Comparing methods with experiment: lattice constant c

δ3-MoN. Calculations give 5.601 Å with HSE06, 5.642 Å with r2SCAN and 5.602 Å with PBE0. Measurements give 5.608 Å (hexagonal, superstructure cell with doubled axes).

α-NaFeO2-type SrHfN2. Calculations give 17.59 Å with PBEsol, 17.47 Å with LDA and 17.71 Å with r2SCAN. Experiment gives 17.678 Å (powder X-ray diffraction).

Th2AlH4 (I4/mcm). Calculations give 6.503 Å with r2SCAN. Experiment gives 6.517 Å (powder neutron diffraction).

U4Te3O4 (I4/mmm). Calculations give 26.94 Å with PBEsol. Experiment gives 27.54 Å (single crystal, single-crystal X-ray diffraction).

H3Cu2O3Cl (R-3m). Calculations give 13.75 Å with r2SCAN. Measurements give 14.041 Å (diffraction).

C4H12Cl2CuN20 (P4nc). Calculations give 8.742 Å with r²SCAN+D3(BJ). In the lab it is 8.851 Å (294 K, diffraction).

Ruddlesden-Popper K3Cu2F7. Calculations give 20.84 Å with r2SCAN. Experiment gives 20.52 Å (diffraction).

CsReF6 (R-3). Calculations give 8.049 Å with PBEsol. In the lab it is 8.14 Å (diffraction).

ScAgSn (P-62m). Calculations give 4.328 Å with r2SCAN and 4.3 Å with PBEsol. In the lab it is 4.339 Å (X-ray diffraction).

MgMn6Ge6 (P6/mmm). Calculations give 8.101 Å with r2SCAN and 8.063 Å with PBE. Measurements give 8.091 Å (X-ray powder diffraction).

ScRuSi (P-62m). Calculations give 3.356 Å with r2SCAN and 3.332 Å with PBEsol. Measurements give 3.375 Å (hexagonal Fe2P-type (ZrNiAl-type), 300 K, powder XRD) and 3.423 Å.

Ba3Tb2O5Cl2 (I4/mmm). Calculations give 24.7 Å with PBEsol. In the lab it is 24.765 Å (single crystal, 200 K, single-crystal X-ray diffraction).